Simulation summary

As measured, CrO2 (P42/mnm) has a bulk modulus of 235 GPa (powder, high-pressure X-ray diffraction).
Q: What does r²SCAN+rVV10 give for chromium dioxide in Pbcn, No. 60?
A: The bulk modulus is 248 GPa.

Task: estimate the DFT-r2SCAN result for GaAlSb2 in I-42d, No. 122.
Answer: bulk modulus 55 GPa

Q: What does HSE06+D3 give for zirconium dibromide in P6_3/mmc, No. 194?
A: The calculated band gap is 1.11 eV.

Task: estimate the Boltzmann equation in r²SCAN+U result for NaPb2Mn2V3O12 in I41/acd (temperature: 300).
Answer: mean width of the phonons, as a share of their frequency, in r2SCAN+U at 300 K 5.6 % and share of the lattice thermal conductivity that is tunnelling between modes in r2SCAN+U at 300 K 67 %